PBE+D3(BJ) run on Ga₄SSe₂Te (No. 156) finished: a = 3.809 Å, cell length c = 15.96 Å
DFT-PBEsol run on In₂O₆Zn₃ (No. 160) finished: a = 3.402 Å, cell length c = 41.65 Å
rev-vdW-DF2 run on GeS₄Sb₂ (No. 160), B_Ge center, site fraction 1/4 finished: a = 3.962 Å, cell length c = 37.14 Å, average nearest-neighbor distance at the 3-coordinate dopant site = 1.830 Å, per-atom volume change ΔV/V0 = 1.887 %
DFT-PBEsol run on GeSnSSe (R3m) finished: a = 3.981 Å, cell length c = 19.93 Å
DFT-PBE run on BiSbSeTe₂, Mg_Bi center in a sheet, site fraction 1/4 finished: a = 4.241 Å, lattice constant b = 7.403 Å, separation of the outermost nuclei along the surface normal = 7.213 Å, average nearest-neighbor distance at the 6-coordinate dopant site = 2.909 Å, relative variation of the area per atom = -1.421 %
DFT-PBEsol run on HfZr₃ (No. 194), Na_Zr center, 16.7% Na doping finished: a = 6.395 Å, cell length c = 5.075 Å, average nearest-neighbor distance at the 12-coordinate dopant site = 3.190 Å, per-atom volume change ΔV/V0 = 0.935 %
DFT-PBE run on Al₃N₂P (No. 156), Zn_Al center (site 3 of 6), site fraction 1/18 finished: a = 3.332 Å, cell length c = 16.89 Å, average nearest-neighbor distance at the 3-coordinate dopant site = 2.137 Å, per-atom volume change ΔV/V0 = 0.256 %
DFT-PBEsol run on AlBi₂O₆Ti (No. 148) finished: a = 5.540 Å, cell length c = 12.90 Å, density = 8.553 g cm⁻³, mean nearest-neighbour (NN) spacing = 2.027 Å, min. internuclear distance = 1.918 Å
DFT-PBE run on CGeSiSn (No. 156) finished: a = 3.748 Å, cell length c = 6.237 Å
DFT-PBEsol run on BaBi₂Mg₂ (No. 164), Se_Bi center, site fraction 1/12 finished: a = 4.842 Å, cell length c = 8.103 Å, average nearest-neighbor distance at the 4-coordinate dopant site = 2.832 Å, per-atom volume change ΔV/V0 = -1.161 %
DFT-PBEsol run on epsilon-Ag₃Sn (No. 59) finished: a = 4.766 Å, lattice constant b = 5.966 Å, cell length c = 5.109 Å [observed: a = 4.78, b = 5.968, c = 5.184 Å (diffraction, on the paper's own axes)]
DFT-PBE run on HfO₅W (No. 51), Ta_W center, site fraction 1/4 finished: a = 7.490 Å, lattice constant b = 3.871 Å, cell length c = 6.334 Å, average nearest-neighbor distance at the 6-coordinate dopant site = 1.985 Å, per-atom volume change ΔV/V0 = 1.457 %
DFT-PBEsol run on wurtzite GaP (P63mc) finished: a = 3.831 Å, cell length c = 6.316 Å, density = 4.165 g cm⁻³, mean nearest-neighbour (NN) spacing = 2.351 Å, min. internuclear distance = 2.351 Å [observed: GaP (P63mc): a = 3.842, c = 6.335 Å (nanostructure, synchrotron X-ray diffraction); GaP (zincblende, F-43m): density 4138 kg/m³ (298 K)]
rev-vdW-DF2 run on AlCl₂CrO₂ (No. 25), Mn_Cr center, site fraction 1/4 finished: a = 3.189 Å, lattice constant b = 3.736 Å, cell length c = 7.777 Å, average nearest-neighbor distance at the 4-coordinate dopant site = 2.020 Å, per-atom volume change ΔV/V0 = 0.394 %
PBE+D3(BJ) run on SSb₂SeTe (No. 160), P_S center, doped at 1 in 7, biaxially strained by -1.5% in the (0001) plane finished: a = 3.997 Å, cell length c = 28.59 Å, average nearest-neighbor distance at the 6-coordinate dopant site = 2.805 Å, per-atom volume change ΔV/V0 = -0.369 %
DFT-PBEsol run on Ga3AlO6 (Cm), Zn substituting for Ga (site 2 of 3), 11.1% Zn finished: a = 12.29 Å, lattice constant b = 3.027 Å, cell length c = 5.758 Å, average nearest-neighbor distance at the 6-coordinate dopant site = 2.073 Å, per-atom volume change ΔV/V0 = 0.729 %
DFT-r2SCAN run on cubic diamond (C), Si_C center, site fraction 1/32 finished: a = 3.617 Å, average nearest-neighbor distance at the 4-coordinate dopant site = 1.745 Å, per-atom volume change ΔV/V0 = 5.167 %
DFT-PBE run on In₂P₂Sr (No. 194) finished: a = 4.154 Å, cell length c = 18.04 Å, density = 4.672 g cm⁻³, mean nearest-neighbour (NN) spacing = 2.745 Å, min. internuclear distance = 2.658 Å [observed: a = 4.095, c = 17.812 Å (hexagonal layered, single crystal, quoted from earlier crystal growth work)]
DFT-PBE run on HfO₈Si₂Zr (No. 119), B_Si center (site 2 of 2), site fraction 1/8 finished: a = 6.637 Å, cell length c = 5.965 Å, average nearest-neighbor distance at the 4-coordinate dopant site = 1.496 Å, per-atom volume change ΔV/V0 = -1.212 %
DFT-PBEsol run on GeSi9 (Cm), B substituting for Si (site 1 of 5), 1 in 27 finished: a = 6.590 Å, lattice constant b = 19.12 Å, cell length c = 3.811 Å, average nearest-neighbor distance at the 4-coordinate dopant site = 2.058 Å, per-atom volume change ΔV/V0 = -3.152 %
rev-vdW-DF2 run on W2Mo2Se5Te3 (P3m1), S substituting for Se (site 4 of 5), 1 in 15 finished: a = 3.381 Å, average nearest-neighbor distance at the 3-coordinate dopant site = 2.436 Å, per-atom volume change ΔV/V0 = -0.515 %
DFT-PBEsol run on MnP-type IrSi finished: a = 5.531 Å, lattice constant b = 3.232 Å, cell length c = 6.260 Å, density = 13.07 g cm⁻³, mean nearest-neighbour (NN) spacing = 2.409 Å, mean nearest-neighbour (NN) distance of iridium for a coordination number of 6 = 2.462 Å [observed: a = 5.558, b = 3.211, c = 6.273 Å (diffraction, on the paper's own axes), density 13.065 g/cm³ (X-ray)]
DFT-PBEsol run on MgMnO₃ (No. 148), In_Mg center, site fraction 1/8 finished: a = 4.959 Å, cell length c = 13.74 Å, average nearest-neighbor distance at the 6-coordinate dopant site = 2.164 Å, per-atom volume change ΔV/V0 = 1.858 %
rev-vdW-DF2 run on Mo₄S₃Te₅ (No. 6) finished: a = 5.828 Å, lattice constant b = 3.389 Å, cell length c = 13.94 Å